1. Sn4Mn6YGe2 (No. 191): PBE density 8.029 g/cm3, mean nearest-neighbor separation 2.652 Å, lattice constant a 5.344 Å, c-axis lattice parameter 8.687 Å, mean distance d_avg of the 20 nearest atoms from the Y site 3.228 Å; vs observed: a = 5.399, c = 8.68 Å (295 K, powder XRD)